Calculated properties

- c-boron nitride: DFT (LDA) (remark: without LO-TO splitting) highest zone-center phonon frequency 1068 cm⁻¹ [measured: highest zone-centre phonon = 1056 cm⁻¹ (zinc blende (cubic), Raman scattering)]
- Ru4Co2MnNi (space group Amm2): DFT-PBEsol (remark: without LO-TO splitting) highest zone-center phonon frequency 284 cm⁻¹
- TiCoNiZn (space group F-43m): GAM (remark: without LO-TO splitting) highest zone-center phonon frequency 274 cm⁻¹
- Co2O3 (cobalt(III) oxide) (space group Ia-3): DFT-PBEsol (remark: without LO-TO splitting) highest zone-center phonon frequency 696 cm⁻¹
- Zr7AlN2 (space group Fm-3m): DFT-PBEsol (remark: without LO-TO splitting) highest zone-center phonon frequency 524 cm⁻¹
- CrRh4RuAl2 (space group P4/mmm): SevenNet-l3i5 (machine-learned potential) (remark: without LO-TO splitting) highest zone-center phonon frequency 322 cm⁻¹
- Ti4ZnCd (space group Pmmn): DFT-HSE06 (remark: without LO-TO splitting) highest zone-center phonon frequency 314 cm⁻¹
- TaMn4Mo5 (space group P4/mmm): DFT-PBEsol (remark: without LO-TO splitting) highest zone-center phonon frequency 249 cm⁻¹